First-principles data

## TaMnB4 [P6_3mc], spins alternating (0001) planes
DFT-PBEsol results
density of states N(E) averaged over approximately E_F ± 0.4 eV: 0.414 states/eV per atom
largest atomic spin magnetic moment: 1.177 Bohr magnetons
E − E_FM (FM-initialized reference): 8.00 meV per Mn atom

## CuTiSn [P6_3mc]
WC results
remark: doubtful
density of states N(E) averaged over approximately E_F ± 0.2 eV: 0.554 states/eV per atom

## HfZrNb2S8 [P2/m]
DFT-PBE results
volume per atom: 19.0 Å3/atom

## MgB2Si2 [Pnnm]
MACE-MPA-0 (machine-learned potential) results
remark: without LO-TO splitting
highest phonon wavenumber at q = 0 (without LO–TO splitting): 611 1/cm

## WO3 [P-421m]
PET-OMAD-S (machine-learned potential) results
volume per atom: 13.9 Å3/atom
experiment: WO3 (P21/c): volume 13.24 Å³/atom (diffraction)

## In7N2P3As2 [Cm]
DFT-PBEsol results
volume per atom: 22.7 Å3/atom

## Cd4ZnSe2Te3 [Imm2]
DFT-PBEsol results
cell length a: 4.425 Å
cell length b: 4.426 Å
unit-cell parameter c: 31.13 Å
calculated density: 5.751 g/cm³
average nearest-neighbor distance: 2.678 Å

## YSc2AlN4 [Cm], +2% biaxial strain in the (001) plane
DFT-PBEsol results
volume per atom: 11.7 Å3/atom

## HfCo6Ge6 [P6/mmm]
MACE-MPA-0 (machine-learned potential) results
E_f: -0.31 eV/atom

## In3Al2BAs6 [Cm]
AM05 results
volume per atom: 24.1 Å3/atom

## Si5GeN8 [Pm], -2.4% uniaxial strain along [010]
DFT (LDA) results
remark: doubtful
hole effective mass (harmonic mean over directions): 1.261 m_0

## CoCu [P-6m2]
EAM (force field) results
volume per atom: 11.5 Å3/atom

## TaNbCo6 [P-6m2]
DFT-PBEsol results
E_f: -0.25 eV/atom

## copper silver selenide [Cmcm]
PBEsol+U results
bulk modulus K: 44 GPa

## Li2Au [I4/mcm]
MACE-MPA-0 (machine-learned potential) results
E_f: -0.43 eV/atom

## Si2GeN4 [P2_1/m], +2.4% shear strain between [100] and [010]
WC results
remark: doubtful
electron effective mass m*: 0.50 m_0